First-principles data

compound & space group & case & method & remark & result & experimental value \\
\hline
monoclinic CrSrO$_{4}$ & P2$_{1}$/m & spin-unpolarized & r²SCAN+rVV10 & - & ΔE$_{f}$ -2.54 eV per atom & CrSrO4 (monoclinic, P21/c): formation enthalpy -1435 kJ/mol \\
GaSb at +0.3% strain & - & - & golden rule on k·p from HSE with spin-orbit coupling, exact exchange interpolated by composition & - & radiative recombination coefficient B 1.80 10⁻¹⁰ cm³/s & - \\
As-doped CdTe (10^17.4 cm⁻³) grown at 420 °C with an anion share of 0.2 & - & - & HSE (33% exact exchange) defect energies in mass action & in holes, at the solubility limit & log₁₀ of the upper limit on doping in cm⁻³ 17.02 & - \\
CsAs4O6I & P6/mmm & - & HSE06+D3 & - & V/N 19.1 Å3/atom & - \\
beryllium-doped BAs with a dopant concentration of 10^19.2 cm⁻³, annealed at 900 °C after growth at 900 °C, an anion share of 0.2 and a hydrogen partial pressure of 10^−2 bar & - & - & HSE06 (33% exact exchange in cubic BN) with charge corrections & - & acceptor ionization energy 0.0488 eV & - \\
tetragonal Sc$_{2}$Sr$_{3}$O$_{6}$ & I4/mmm & - & r2SCAN & - & ΔE$_{f}$ -3.37 eV per atom & - \\
tetragonal ZnPtCaSi$_{2}$ & I4mm & spin-unpolarized & r2SCAN & - & ΔE$_{f}$ -0.59 eV per atom & - \\
tetragonal Co$_{2}$UGe$_{2}$ & I4/mmm & - & r2SCAN & - & largest atom-resolved magnetic moment 2.30 Bohr magnetons; saturation magnetisation μ_0M_s 0.04 T; absolute spin polarisation at the Fermi level 11 %; energy change from FM to the most stable non-FM ordering -69 meV per magnetic atom & - \\
orthorhombic NbTiSi$_{3}$Sb & Cmcm & - & a learned potential, on a structure that the potential relaxed and DFT didn't & - & MLIP-relaxed volume (no DFT relaxation) 16.02 Å3/atom; E$_{f}$ (MLIP energy and geometry, not DFT-relaxed) -0.486 eV per atom; MLIP energy above competing phases (MLIP-relaxed structure, no DFT relaxation) 34 meV per atom & - \\
wurtzite-stannite Cu2HgGeS4 & Pmn21 & - & r2SCAN & - & V/N 19.9 Å3/atom & Cu2HgGeS4 (I-42m): volume 19.84 Å³/atom (diffraction) \\
orthorhombic ScPS & Pnma & - & r2SCAN & - & volumetric mass density 3.55 g/cm3; crystal binding energy relative to isolated atoms 5.03 eV per atom; total DOS at the Fermi energy 0.01 per eV per atom & - \\
CsBa2Pb3F11 & Cm & - & r2SCAN & - & V/N 20.6 Å3/atom & - \\